First-principles data

Cu3VSe4 (P-43m); DFT-r2SCAN; shear modulus of elasticity 24 GPa; Young's modulus E 59 GPa
LiMgTa₂N₄ (No. 119); DFT-r2SCAN; shear modulus of elasticity 155 GPa; Young's modulus E 381 GPa
Bi4Cu4W7O29(SO3) (P1); DFT-r2SCAN; shear modulus of elasticity 34 GPa; Young's modulus E 89 GPa
La₁₈Mn₈AgSb₃₆ (No. 5); DFT-r2SCAN; shear modulus of elasticity 29 GPa; Young's modulus E 75 GPa
Dy11S16 (P21212); DFT-r2SCAN; shear modulus of elasticity 34 GPa; Young's modulus E 87 GPa
LiTiCoSi (No. 216); r²SCAN+rVV10; shear modulus of elasticity 118 GPa; Young's modulus E 286 GPa
NiPdSi₂ (No. 11); DFT-PBEsol; shear modulus of elasticity 71 GPa; Young's modulus E 189 GPa
Ti₅Sn₅O₁₄ (No. 1); r²SCAN+U+rVV10; shear modulus of elasticity 33 GPa; Young's modulus E 84 GPa
Mo₅SiB₂ (T2); DFT-r2SCAN; shear modulus of elasticity 156 GPa; Young's modulus E 395 GPa [measured: shear modulus 151 GPa (single crystal, isotropic average of single-crystal elastic constants), Young's modulus 383 GPa (single crystal, isotropic average of single-crystal elastic constants)]
Hg₈Cd₃TiTe₁₂ (No. 1); r²SCAN+rVV10; shear modulus of elasticity 13 GPa; Young's modulus E 35 GPa
TaNb3Se2 (P4mm); DFT-r2SCAN; shear modulus of elasticity 39 GPa; Young's modulus E 97 GPa
Y₂Co₃Ru₃B₄ (No. 10); DFT-r2SCAN; shear modulus of elasticity 117 GPa; Young's modulus E 297 GPa
Cu₄GeP₈ (No. 88); r²SCAN+rVV10; shear modulus of elasticity 61 GPa; Young's modulus E 151 GPa
NH₃BH₃ (No. 36); r²SCAN+rVV10; shear modulus of elasticity 6 GPa; Young's modulus E 16 GPa
ullmannite-type PdSbTe; DFT-r2SCAN; shear modulus of elasticity 35 GPa; Young's modulus E 93 GPa
Pd₁₂Cu₆Sb (No. 148); DFT-r2SCAN; shear modulus of elasticity 44 GPa; Young's modulus E 121 GPa